{"formula": "alpha-CsSb", "xc": "r2SCAN meta-GGA", "volume per atom [A^3/atom]": 48.3, "measured": "volume = 46.16 Å³/atom (diffraction)"}
{"formula": "Co3N2Ni3", "sg": "P321", "xc": "DFT (PBEsol)", "volume per atom [A^3/atom]": 9.3}
{"formula": "Cl6Mn2Tl", "sg": "Pc", "xc": "r2SCAN meta-GGA", "volume per atom [A^3/atom]": 25.4}
{"formula": "CaH(NH2)", "sg": "Pmmn", "xc": "r2SCAN meta-GGA", "volume per atom [A^3/atom]": 12.6}
{"formula": "B2OsW3", "sg": "Fmm2", "xc": "r2SCAN meta-GGA", "volume per atom [A^3/atom]": 12.0}
{"formula": "BO4V", "sg": "R-3", "xc": "r2SCAN meta-GGA", "volume per atom [A^3/atom]": 19.7}
{"formula": "O8Re3W", "sg": "P2", "xc": "r2SCAN meta-GGA", "volume per atom [A^3/atom]": 10.5}
{"formula": "AlFe3Li4O8", "sg": "R-3m", "xc": "r2SCAN+U", "volume per atom [A^3/atom]": 8.9}
{"formula": "Au3IrLu4", "sg": "Pm", "case": "ISPIN = 1", "xc": "r2SCAN meta-GGA", "volume per atom [A^3/atom]": 21.7}
{"formula": "Ba2OTe", "sg": "C2/c", "xc": "HSE06 hybrid DFT", "volume per atom [A^3/atom]": 34.8, "measured": "Ba2OTe (P4/nmm): volume = 31.49 Å³/atom (200 K, diffraction)"}
{"formula": "NaLi2AlF6", "sg": "P-1", "xc": "r2SCAN+rVV10", "volume per atom [A^3/atom]": 9.6}
{"formula": "CoCrO4", "sg": "I-4", "xc": "r2SCAN+U", "volume per atom [A^3/atom]": 20.0, "measured": "CoCrO4 (Cmcm): volume = 11.92 Å³/atom (diffraction)"}
{"formula": "O3ScV", "sg": "Cc", "xc": "r2SCAN meta-GGA", "volume per atom [A^3/atom]": 10.8}
{"formula": "CoLa3O6", "sg": "Cmc2_1", "xc": "r2SCAN+U", "volume per atom [A^3/atom]": 15.8}
{"formula": "Cs3F6Y", "sg": "Fm-3m", "xc": "r2SCAN meta-GGA", "volume per atom [A^3/atom]": 24.5, "measured": "Cs3F6Y (I4/mmm): volume = 23.21 Å³/atom (diffraction)"}
{"formula": "rhombohedral HgO3Ti", "sg": "R3c", "xc": "r2SCAN meta-GGA", "volume per atom [A^3/atom]": 11.5}
{"formula": "PbCl2-type CaF2", "xc": "DFT (PBE)", "volume per atom [A^3/atom]": 12.9, "measured": "CaF2 (Fm-3m): volume = 13.50 Å³/atom (100 K, diffraction)"}
{"formula": "CeO4P", "sg": "I4_1/a", "xc": "r2SCAN+U", "volume per atom [A^3/atom]": 12.1, "measured": "CeO4P (P21/c): volume = 12.50 Å³/atom (diffraction)"}
{"formula": "SmIr2P2", "sg": "C2", "xc": "r2SCAN meta-GGA", "volume per atom [A^3/atom]": 18.0}
{"formula": "C5La2Na4O15", "sg": "Cmc2_1", "xc": "HSE06 hybrid DFT", "volume per atom [A^3/atom]": 11.9}
{"formula": "GeMnO6Te", "sg": "P4_2nm", "xc": "r2SCAN meta-GGA", "volume per atom [A^3/atom]": 10.8}
{"formula": "Br6Ca5Sn", "sg": "C2/m", "xc": "r2SCAN+rVV10", "volume per atom [A^3/atom]": 32.5}
{"formula": "CaAl2Si2-type BaCd2As2", "sg": "P-3m1", "xc": "DFT (PBE)", "volume per atom [A^3/atom]": 28.2}
{"formula": "Li2Sc", "sg": "P6/mmm", "xc": "DFT (PBE)", "volume per atom [A^3/atom]": 21.3}